Computed values

Calculations on trigonal ordered Hg0.5Zn0.5Te (P3m1) with vdW-DF3-opt1 yield an atomic volume of 31.7 Å^3/atom.
With SCAN, we obtain for trigonal Al2Mg2Se3Te2 (P-3m1) (remark: doubtful: it includes the strain energy of another functional's geometry) an E_form of -1.01 eV per atom.
Calculations on trigonal PdSb2Zn (P-3m1) with PBEsol yield an electron-phonon resistivity at 300 K of 17.1 micro-ohm cm.
With PBEsol, we obtain for hexagonal AuLa2Si2Zn (P-6m2) (remark: doubtful) a phonon contribution to the basal-plane electrical resistivity at 300 K of 117.5 micro-ohm cm, a c-axis electron-phonon resistivity at 300 K of 776.6 micro-ohm cm, an electron-phonon coupling parameter of 1.303 and an electron mean free path (EMFP) at 300 K of 1.224 nm.
Calculations on In2Ga2AsP2Sb (P2) (+2% biaxial strain in the (100) plane) with r2SCAN (remark: doubtful: the gap is so narrow that the bands may be crossed or inverted) yield a computed smallest direct gap of 0.099 eV.
Calculations on tetragonal La3MgY2 (P4/mmm) with PBEsol yield a basal-plane ρλ of 13.03 10⁻¹⁶ Ω m², a ρλ product along [001] of 23.77 10⁻¹⁶ Ω m², a VRH Poisson's ratio of 0.298, a longitudinal sound speed in the polycrystalline material of 3.205 km/s, a polycrystalline transverse sound velocity of 1.720 km/s and a Debye temperature Θ_D from the average sound velocity of 180.3 K.
With PBEsol, we obtain for cubic Co3Mn4Pt (Im-3m) a near-Fermi-level density of states (DOS, window half-width ≈ 0.2 eV) of 0.694 states/eV per atom, a near-E_F spin polarization of 79.26 %, a G_H of 102.7 GPa, a VRH Young's modulus of 265.1 GPa, an elastic tensor component C11 of 302.7 GPa and an elastic tensor component C12 of 166.0 GPa.
With PBEsol0+SOC, we obtain for tetragonal platinum(II) sulfide (remark: without LO-TO splitting) a highest optical phonon frequency at Γ of 495 cm^-1.
Calculations on Co4Al3Ge (P4/mmm) with HSE06 (remark: doubtful) yield an atomic volume of 11.5 Å^3/atom.
Calculations on cubic Al4Co3Ni (Im-3m) with r2SCAN (remark: without LO-TO splitting) yield a highest optical phonon frequency at Γ of 389 cm^-1.
With r2SCAN, we obtain for tetragonal ordered In0.5Ga0.5Te (P4/mmm) a near-Fermi-level density of states (DOS, window half-width ≈ 0.2 eV) of 0.427 states/eV per atom, a mean Fermi velocity ⟨v_F⟩ of 8.373 10⁵ m/s, an orientationally averaged unscreened plasma frequency of 5.994 eV, an intraband plasma energy for polarisation parallel to the basal plane of 6.373 eV, a c-axis Drude plasma frequency of 5.153 eV and a direction-averaged ρλ of 13.98 10⁻¹⁶ Ω m².
Calculations on Na2Ga2S3Se (C2) with HISS yield a wavenumber of the lowest-lying optical phonon at the Brillouin zone centre (negative if imaginary) of 79.11 cm^-1.
With PBEsol+DMFT, we obtain for orthorhombic Fe6Ge2Ni3Si (Imm2) a largest local d moment surviving at long times in the paramagnet of 2.410 μB and a maximum instantaneous local moment of a d shell of 2.649 μB.
With PBEsol, we obtain for monoclinic Se2SnSr (Cm) (remark: doubtful: the gap is so narrow that the bands may be inverted) an electron band mass of 0.14 mₑ.
With PBEsol, we obtain for Zr2VCr (R-3m) an atomic volume of 17.3 Å^3/atom.
With PBEsol, we obtain for monoclinic BaCdSr2Te4 (P2/m) (remark: doubtful) an average high-frequency dielectric constant of 8.187 and a directionally averaged long-wavelength refractive index of 2.861.
Calculations on rhombohedral tellurium trioxide (R-3c) (-0.8% (10-10) biaxial strain) with r2SCAN yield an energy relative to the unstrained structure of 1.427 meV atom⁻¹ and an average in-plane normal stress (+ tensile, − compressive) of -2.504 GPa.
Calculations on monoclinic zirconium ditelluride (P21/m) with SCAN yield an atomic volume of 29.4 Å^3/atom.
Experimentally, unstrained CuMoO4 (P-1) has a volume of 11.13 Å³/atom (diffraction). Calculations on copper molybdate-III (-4.5% (010) biaxial strain) with PBEsol (remark: not the ground state; doubtful) yield an atomic volume of 10.4 Å^3/atom.
With DD-PBE0, we obtain for trigonal Cs6OSe2 (P-3m1) a computed smallest direct gap of 3.571 eV.
Calculations on hexagonal CdP2Rb2Zn (P-6m2) with PBEsol0 yield an atomic volume of 27.5 Å^3/atom.
With r2SCAN, we obtain for hexagonal AlGaIn2O6 (P-6m2) (under biaxial strain of +2.4% in the (0001) plane, other dimensions fixed) an energy relative to the unstrained structure of 17.15 meV atom⁻¹ and an average in-plane normal stress (+ tensile, − compressive) of 9.904 GPa.
Calculations on tetragonal Cs2H5KOZr (I4mm) (uniaxially strained by +1% along [100]) with PBEsol (remark: without LO-TO splitting) yield a highest optical phonon frequency at Γ of 1436 cm^-1.
Calculations on Pd3Pt2AuIn6 (Immm) with PBEsol yield an E_form of -0.42 eV per atom.
With PBEsol, we obtain for tetragonal RhTiZr2 (P4/mmm) an atomic volume of 18.2 Å^3/atom.
With r2SCAN, we obtain for rhombohedral PtRu (R-3m) (using the PtCu cell parameters) an electron-phonon resistivity at 300 K of 9.0 micro-ohm cm.
Calculations on tetragonal CuMn (P4/mmm) with r2SCAN (remark: doubtful: it relaxed to a cell whose proportions differ from the given one's by over 8%) yield a near-Fermi-level density of states (DOS, window half-width ≈ 0.4 eV) of 0.409 states/eV per atom, a maximum phonon frequency at Γ (simulation cell) of 250.3 cm^-1 and a largest on-site spin moment of 3.925 μB.
Calculations on trigonal S4Se4TaTi3 (P3m1) with HSE06+D3(BJ) yield a near-Fermi-level density of states (DOS, window half-width ≈ 0.4 eV) of 0.281 states/eV per atom.
With r2SCAN, we obtain for trigonal Ag2Cu2MgSr (P-3m1) a density of 6.105 g/cc, an avg. NN distance r_NN of 2.762 Å, a length of lattice vector a of 4.449 Å, a unit-cell parameter c of 7.215 Å and an average nearest-neighbor distance at the 7-coordinate Ag site of 2.735 Å.
With OFR2, we obtain for tetragonal Nb2TaW3 (P4/mmm) an atomic volume of 16.6 Å^3/atom.
With HSE06, we obtain for orthorhombic Mo3Nb (Immm) a near-Fermi-level density of states (DOS, window half-width ≈ 0.4 eV) of 0.420 states/eV per atom.
With r2SCAN, we obtain for HfRh2Co (P4/mmm) an E_form of -0.63 eV per atom.